{"formula": "tetragonal NiPt2CoFe2", "sg": "P4mm", "xc": "MACE-MPA-0 (machine-learned potential)", "B0 [GPa]": 216}
{"formula": "Ge2As2S2Te3", "sg": "R3m", "xc": "r2SCAN+rVV10", "remark": "doubtful: two programs disagree under rVV10", "reciprocal of the direction-averaged inverse hole effective mass [m0]": 0.318}
{"formula": "tetragonal CuO (cupric oxide)", "sg": "P42/mmc", "measured": "CuO (C2/c): volume 10.13 Å³/atom (diffraction)", "xc": "PET-OMAD-S (machine-learned potential)", "mean atomic volume [Å³/atom]": 11}
{"formula": "WC-type niobium nitride", "sg": "P-6m2", "case": "under uniaxial strain of -3% in the [11-20] direction, other dimensions fixed", "xc": "PET-OMat-S (machine-learned potential)", "elastic strain energy [meV per atom]": 19.14, "σ (uniaxial, tension positive) [GPa]": -19.05}
{"formula": "tetragonal Zn2NaKP2", "sg": "P4mm", "xc": "PET-OMat-S (machine-learned potential)", "mean atomic volume [Å³/atom]": 22}
{"formula": "CdSiN2", "sg": "R-3m", "case": "on the lattice of CdCN2", "xc": "PET-OMat-S (machine-learned potential)", "remark": "without LO-TO splitting", "highest optical phonon frequency at Γ [1/cm]": 1378}
{"formula": "AlIn4P4Sb", "sg": "P1", "xc": "HISS", "mean atomic volume [Å³/atom]": 26}
{"formula": "trigonal Ga5InN6", "sg": "P3m1", "xc": "LDA", "remark": "doubtful: it includes the strain energy of another functional's geometry", "ΔHf [eV atom⁻¹]": -0.7}
{"formula": "Sr2PbO4-type cadmium stannate", "case": "under biaxial strain of +2.4% in the (100) plane", "xc": "PBEsol", "remark": "without LO-TO splitting", "highest optical phonon frequency at Γ [1/cm]": 583}
{"formula": "rhombohedral TlAgSe2", "sg": "R-3m", "xc": "PBEsol+D3(BJ)", "ΔHf [eV atom⁻¹]": -0.1}
{"formula": "cubic NaK7Se4", "sg": "P-43m", "xc": "HSE06", "remark": "doubtful: it includes the strain energy of another functional's geometry", "energy of mixing ΔE_mix (reference states: Na2Se and K2Se, both in space group Fm-3m) [meV per atom]": 18.57}
{"formula": "AgFeO2", "sg": "I-42d", "measured": "AgFeO2 (delafossite, R-3m): density 6.39 g/cm³ (single crystal, Berman balance in toluene)", "xc": "HSE06", "mass density [g/cm^3]": 5.806, "average nearest-neighbor distance [Å]": 1.997, "a [Å]": 5.068, "c [Å]": 8.717, "mean distance between the oxygen site and the 2 closest atoms [Å]": 1.868}